* CsPaO3 (Fd-3m): r2SCAN+rVV10 formation energy per atom -3.3 eV per atom
* BiAc2I2 (R-3m, no. 166): rev-vdW-DF2 density 7.06 g/cm3, E_compound − E_competing phases 9 meV atom⁻¹, density of states at the Fermi level 0.37 per eV per atom
* Ta3TmS6 (R32, no. 155): r²SCAN average volume per atom 20 Å³ per atom
* Tl2Pd6B (I4/mmm, no. 139), no spin: r²SCAN density 12.33 g/cm3, atomisation energy per atom 4.13 eV per atom, density of states at the Fermi level 0.389 per eV per atom
* −1.2%-strained Ga3InSb4: golden rule on k·p from HSE with spin-orbit coupling, exact exchange interpolated by composition B_rad 0.962 10⁻¹⁰ cm³/s
* GdSBr (Pmmn, no. 59): r²SCAN magnetisation μ_0M computed with the r²SCAN functional 0.00 T
* Ga2Ni3Ba5O14 (P-3m1, no. 164): r2SCAN+U calculated direct gap Eg^dir 1.11 eV
* Mg2Lu (P4/nmm, no. 129), H in an interstitial position (H_i): PBE binding energy (BE) of one additional H atom 0.98 eV, V(host + one H atom) − V(host) 1.9 Å³, change in total cell magnetisation on addition of one hydrogen atom 0.00 μ_B
* SnS2 (Fd-3m): r2SCAN+rVV10 average volume per atom 23 Å³ per atom
* cubic caesium calcium chloride: r2SCAN+rVV10 average volume per atom 31 Å³ per atom
* SnTiO4 (Cmmm, no. 65): r2SCAN+rVV10 DOS effective mass of electrons mde 0.76 m_e, electron effective mass in the lightest direction 0.68 m_e, effective electron mass mn* in the direction of largest mass 0.95 m_e, interband spacing to the next-higher band at the electron band edge 1.17 eV, density of states effective mass of holes mdh 1.66 m_e, lowest hole effective mass in any crystal direction 1.54 m_e
* CaGeCl6 (P312): vdW-DF-cx formation energy per atom -1.5 eV per atom
* magnesium zeolitic imidazolate framework with fluorine in the 2,4,5-positions: r2SCAN-D4 density 1.05 g/cm3, largest pore cavity diameter d_LCD 10.6 Å
* IrTeSe (Pnma): r²SCAN E_compound − E_competing phases 21 meV atom⁻¹, density of states at the Fermi level 0.24 per eV per atom
* bismuth orthosilicate (Bi4Si3O12) (I-43d, no. 220): G0W0 with spin-orbit coupling calculated VBM–CBM gap 5.5 eV [experiment: optical gap = 4.35 eV (single crystal, transmission cut-off wavelength)]
* Ga4Zn3Tl2S12 (I-4, no. 82): HSE06 calculated VBM–CBM gap 2.3 eV
* Cd–O complex in GaN: VASP (PBE+U) defect level above the VBM 0.2062 eV, log₁₀ of the hole capture coefficient Cp -6.48 cm³/s, radiative electron capture coefficient 4.98 10⁻¹³ cm³/s
* P in the Si(001) surface at a strain of −3.2% and Sb chemical potential Δμ = −0.55 eV: VASP (PBE) surface free energy γs 0.963 J m-2, surface-clearing potential -0.803 eV, phase-boundary distance 0.25 eV
* Rh/Ir/Pd(111) surface strained by −1.3%: our DFT code (PBE) d-band center relative to the Fermi level -2.02 eV, lowest second-layer exchange energy -0.02 eV, offset of OH above the linear scaling relation -0.19 eV, η_ORR 1.59 V
* cesium dichloroiodate (CsICl2) (R-3m, no. 166): derived from our DFT code (HSE06), and from the study of doping limits (r2SCAN+rVV10, against HSE06's band edges) doping-limit window width 2.05 eV
* KHoC2O6 (C2/c, no. 15): r²SCAN hole polaron level depth (ε_pol − E_VBM) 2.64 eV, EST(h⁺) 0.94 eV
* PdBi (Cmcm), (010) surface: r²SCAN vacuum work function 4.2 eV
* Hg knocked out of GaAs at −2.5% strain: PBEsol with the dimer method return barrier 0.0853 eV
* Ir2Ni2Re (C2/m, no. 12): r²SCAN average volume per atom 13 Å³ per atom
* MoS2: monolayer MoS2 with 3 O added, structure 925966: our DFT code (PBEsol) E − E_initial -5.36 eV
* Gd2CBr2 (P-3m1, no. 164): r2SCAN+rVV10 (remark: the magnetic order is undecided) net magnetization 2.8 μ_B/atom
* Ir3ZrB4 (P6_3/m, no. 176): PBEsol average volume per atom 11 Å³ per atom
* Mo3Ge4Si2 (Pnma), compare: mixture: LDA DFT-LDA atomic volume 14.66 Å³ per atom, E_f (LDA) -0.359 eV per atom
* RhAcSi (P2_13, no. 198): r²SCAN density 8.56 g/cm3, E_compound − E_competing phases -87 meV atom⁻¹, atomisation energy per atom 5.57 eV per atom, density of states at the Fermi level 0.30 per eV per atom
* CuGeCl3 (R3, no. 146): r2SCAN+rVV10 density 2.97 g/cm3, E_compound − E_competing phases 66 meV atom⁻¹, atomisation energy per atom 3.23 eV per atom
* ZnMgS2 (I-42d, no. 122): DD-RSH-CAM with spin-orbit coupling calculated VBM–CBM gap 4.8 eV
* rhombohedral bismuth(III) iodide: r2SCAN+rVV10 average volume per atom 43 Å³ per atom [experiment: volume = 42.23 Å³/atom (diffraction)]